Simulation summary

| Compound | Space group | System | Theory | Remark | Result | observed |
|---|---|---|---|---|---|---|
| Pr2Sn2O5S2 | I4/mmm | on the lattice of Pr2Ti2O5S2 | HSE06 | - | net magnetic moment 0.36 μB per atom | - |
| ordered Mg0.5Zn0.5BeSe2 | P-42m, #111 | - | r2SCAN | without LO-TO splitting | highest zone-center phonon frequency 508 cm⁻¹ | - |
| CuCsSe | Cmcm, #63 | uniaxial [100] strain of +2.4% | optPBE-vdW | - | lowest optical phonon at the zone centre (negative if imaginary) 20.75 cm⁻¹ | - |
| Mn2W | Fd-3m, #227 | - | PBEsol | - | lowest optical phonon at the zone centre (negative if imaginary) 116.8 cm⁻¹ | - |
| Ca2V2O7 | P-1 | -1% biaxial strain in the (001) plane | HSEsol | - | calculated band gap 4.56 eV | unstrained Ca2V2O7 (P-1): band gap = 2.67 eV (powder, UV-visible absorption edge) |
| zeta′-SnAu5 | - | at 10 GPa | HSE06 | - | density of states within about 0.2 eV of the Fermi level 0.195 states/eV per atom | - |
| TaKO3 | Pm-3m, #221 | +2.4% shear deformation between [110] and [001] | PBEsol+SOC | - | calculated smallest direct gap 2.391 eV | unstrained TaKO3 (Pm-3m): smallest direct gap = 4.15 eV (295 K, spectroscopic ellipsometry) |
| GaCaSr2N3 | P4/mmm, #123 | +5.4% shear deformation between [110] and [001] | PET-OMat-S (machine-learned potential) | without LO-TO splitting | highest zone-center phonon frequency 770 cm⁻¹ | - |
| GaNiSrGe2 | I4mm, #107 | - | AM05 | - | volume 18.7 Å³ per atom | - |
| FrKCl2 | R-3m | - | TASK | doubtful | hole mass (harmonic mean over directions) 2.105 m_e | - |
| MoGeSi | P4/mmm, #123 | - | r2SCAN | doubtful | resistivity from phonons at 300 K (in the basal plane) 26.52 μΩ cm; resistivity from phonons at 300 K (along c) 16.71 μΩ cm; electron-phonon coupling constant λ 0.101; electrons' mean free path at 300 K 29.02 nm | - |
| MoN2 | P6422, #181 | - | r2SCAN+D3(BJ) | - | volume 20.3 Å³ per atom | - |
| TaW3 | P4/mmm, #123 | - | PBEsol | - | volume 16.1 Å³ per atom | - |
| In5P3As2 | C2 | - | r2SCAN+rVV10 | - | calculated smallest direct gap 0.613 eV | In5P3As2 (alloy, F-43m): band gap = 0.93 eV (film, 4 K, photoluminescence) |
| AuCNS | R3m, #160 | - | PBEsol | - | mean electron effective mass 0.48 electron masses | - |
| InLiCs2F6 | P-3m1, #164 | - | vdW-DF-cx | - | lowest optical phonon at the zone centre (negative if imaginary) 43.31 cm⁻¹ | - |
| Al | Cmcm, #63 | - | r2SCAN+SOC | - | volume 17.3 Å³ per atom | Al (Fm-3m): volume = 16.60 Å³/atom (diffraction) |
| 1T-HfS2 | - | uniaxial [1-100] strain of +3.6% | HSE06+D3(BJ) | - | calculated smallest direct gap 2.551 eV | - |
| V6AlSb | Pm-3 | - | PBEsol | - | density of states within about 0.2 eV of the Fermi level 1.552 states/eV per atom | - |
| WInO4 | Cmmm, #65 | - | MACE-MPA-0 (machine-learned potential) | doubtful: it relaxed to a cell whose proportions differ from the given one's by over 8% | shear modulus (Hill average) 74.83 GPa; Young's modulus (Hill average) 197.4 GPa; Poisson's ratio (Hill average) 0.319; longitudinal speed of sound in a polycrystal 5.973 km/s; transverse speed of sound in a polycrystal 3.080 km/s; elastic Debye temperature 439.8 K | - |
| Y4HfRu | P4/mmm | on the lattice of Sc4HfRu | PBEsol | - | calculated band gap 0.00 eV | - |
| Pt2NaTe3 | R-3m, #166 | - | HSE06 | - | calculated band gap 0.80 eV | - |
| ordered Cs0.5Rb0.5Te | Pmc21, #26 | - | PET-OMAD-S+D3(BJ) (machine-learned potential) | - | formation energy -0.88 eV per atom | - |
| BiLiF6 | P312, #149 | - | HSE06 | - | formation energy -2.21 eV per atom | - |
| ordered GaP0.25As0.25Sb0.5 | Pmm2, #25 | - | SevenNet-l3i5 (machine-learned potential) | without LO-TO splitting | highest zone-center phonon frequency 316 cm⁻¹ | - |
| NiFeHf4 | P4/mmm, #123 | - | PET-OMat-S (machine-learned potential) | - | volume 17.7 Å³ per atom | - |
| V2Ta3TiN6 | R32, #155 | - | r2SCAN+SOC | - | formation energy -1.32 eV per atom | - |
| Pd4Ni | C2/m | - | SevenNet-0 (machine-learned potential) | - | volume 14.7 Å³ per atom | - |
| ordered Ga0.75Al0.25N | R3m, #160 | uniaxial [11-20] strain of +0.8% | GFN1-xTB (tight binding) | - | volume 12.8 Å³ per atom | - |
| Ca2RhNi2 | Immm | - | TM | doubtful: it includes the strain energy of another functional's geometry | formation energy -0.12 eV per atom | - |
| VTa3Hf2C6 | P3m1, #156 | - | SG4 | - | volume 11.0 Å³ per atom | - |
| Cs2CaCl2I2 | I4/mmm | +1.5% uniaxial strain along [100] | MACE-MPA-0 (machine-learned potential) | - | energy relative to the unstrained cell 0.831 meV/atom; uniaxial stress, positive in tension 0.412 GPa | - |